Crystal	Symmetry	System	Theory	Average volume per atom [A^3/atom]	measured
kesterite copper zinc tin selenide	-	uniaxial strain ε = +1% along [110]	PET-OMAD-S (machine-learned potential)	22.7	unstrained Cu2ZnSnSe4 (I-42m): volume 22.93 Å³/atom (diffraction)
BaSrTa2O6	Amm2, orthorhombic	-	PBEsol	13.3	-